First-principles data

With AM05, we obtain for NbCoSi (F-43m) (lattice parameters set to VCoSi values) a computed band gap of 0.73 eV.
With TM, we obtain for Au2Ge2BiSb (Pm) (+1% uniaxial strain along [001], other dimensions held) a computed band gap of 0.00 eV.
With HSE06 hybrid DFT, we obtain for PbCd3Se3Te (Pmm2) (-3% biaxial strain in the (010) plane) a computed band gap of 1.88 eV.
Calculations on NbMnRuIr (F-43m) (-0.5% (111) biaxial strain) with r2SCAN meta-GGA yield a computed band gap of 0.00 eV.
Calculations on B2 ruthenium monosilicide (-3.6% axial strain in the [111] direction) with HSE06 hybrid DFT yield a computed band gap of 0.00 eV. Experimentally, unstrained RuSi (P213) has a band gap of 0.26 eV (electrical transport).
With mBJ, we obtain for NaTlSSe (I212121) a computed band gap of 1.90 eV.
Calculations on HfWPtS6 (P3m1) with DFT-LDA yield a computed band gap of 0.00 eV.
Calculations on CsSnBr3 (R-3c) with GW (G0W0 from PBEsol) yield a computed band gap of 1.40 eV.
With r²SCANh, we obtain for Pb6SSe5 (C2/m) a computed band gap of 0.91 eV.
With HSE06 hybrid DFT, we obtain for Cd3Hg2Zn3S8 (P3m1) (under an applied pressure of 4.5 GPa) a computed band gap of 1.71 eV.
Calculations on K2BaMo2O8 (R-3m) (+1% axial strain in the [1-100] direction) with r²SCAN+D3(BJ)-ATM yield a computed band gap of 4.89 eV.
With GW (G0W0 from r²SCAN), we obtain for Pb3Se2Te (P21/m) a computed band gap of 0.95 eV.